Computed values

| Crystal | Space group | Case | Theory | Calculated band gap [eV] | observed |
|---|---|---|---|---|---|
| ordered Zn0.25Cd0.75S0.75Se0.25 | Cm | - | GLLB-SC | 2.2 | - |
| α-germanium selenide | Pnma | - | HSE06@PBE | 1.1 | band gap 1.13 eV (single crystal, room-temperature absorption) |
| rock salt sodium chloride (110) | Fm-3m | t_film = 8.0 Å | LDA | 4.1 | bulk NaCl (Fm-3m): band gap 8.77 eV (direct) |
| W2MoS3Se3 | Cm | sheet, 1 ML | PBE+D3(BJ) | 1.7 | - |
| arsenopyrite iron arsenic sulfide | - | - | PBEsol | 0.8 | band gap 0.78 eV |
| tetragonal tin monoxide | - | sheet, 4-layer | PBE+D3(BJ) | 0.3 | SnO (P4/nmm): optical gap 4.2 eV (nanostructure, 1 layer, electron energy-loss onset) |
| GaPN2O (010) | Cm | t_film = 17.6 Å | LDA | 2.8 | - |
| LiZrNbCu | Pmm2 | - | r2SCAN | 0.0 | - |
| Ru3Ga | P63/mmc | (0001) surface, 4.3 Å film | PBE | 0.0 | - |
| ordered Mg0.5Zn0.5O | P4/mmm | - | PBE+D3(BJ) | 1.6 | Mg0.5Zn0.5O (alloy): band gap 4.5 eV (film, metastable solid solution) |
| ordered SnS1.25Te0.25Se0.5 | Cm | - | r2SCAN | 0.3 | - |
| GaAl2As3 | - | (100) film, about 8 Å thick ({110} on the underlying cubic axes), with P for the outermost As | r2SCAN | 1.5 | - |
| α-cesium perrhenate | I4_1/amd | - | LDA | 4.2 | - |
| TaVO5 (010) | P2_1/m | t_film = 9.3 Å | r2SCAN | 1.4 | - |
| ordered Hf0.5Zr0.5N | P-6m2 | - | revTPSS | 0.0 | - |
| Ti2TaMoSi4 | Pmm2 | - | r2SCAN | 0.0 | - |
| BiSbSTe2 | R3m | sheet, 3-layer | revPBE+D3 | 0.0 | - |
| ordered CdS0.5Se0.5 (11-20) | R3m | t_film = 4.2 Å | HSE06@PBE | 2.8 | - |
| ordered Ba0.5Sr0.5ZrO3 | I-42m | - | HSE06@PBE | 5.3 | - |
| SnPtTe4 | - | (110) film, ~11 Å thick ({100} of the parent cubic lattice) | r2SCAN | 0.2 | - |
| delafossite silver gallium oxide (10-10) | R-3m | t_film = 4.3 Å | PBEsol | 0.0 | bulk AgGaO2 (R-3m): optical gap 2.4 eV (powder, optical onset) |
| hexagonal yttria (0001) | P-3m1 | t_film = 17.4 Å | HSEsol | 5.6 | bulk Y2O3 (Ia-3): band gap 5.5 eV |
| ordered In0.5Al0.5S0.5Se0.5 | Pm | - | PBE+D3(BJ) | 1.2 | - |
| GaAl3N4 | P3m1 | (11-20) surface, 4.7 Å film | PBE | 1.7 | Al0.75Ga0.25N (alloy, wurtzite, P63mc): band gap 5.25 eV (film, 300 K, deep-UV photoluminescence) |
| ordered In0.5Ga0.5Se | P3m1 | sheet, 1 ML | r²SCAN+D3(BJ) | 2.1 | - |
| Ag2In3 | P-3m1 | - | LDA | 0.0 | - |
| Cs2ZrPAs | Immm | (100) surface, 10.4 Å film | LDA | 0.0 | - |
| MgGePAs | R3m | - | PBEsol | 0.0 | - |
| Mg5ZnO6 | C2/m | (100) surface, 13.6 Å film | PBE | 1.7 | - |
| fcc copper (001) | - | t_film = 10.7 Å | PBE+D3(BJ) | 0.0 | bulk Cu (Fm-3m): band gap 0 eV (a metal, no gap) |
| TaIrSi2 | Pmn2_1 | - | PBE | 0.0 | - |
| CaBe2Ge2 (100) | P4/nmm | t_film = 8.1 Å | r2SCAN | 0.0 | - |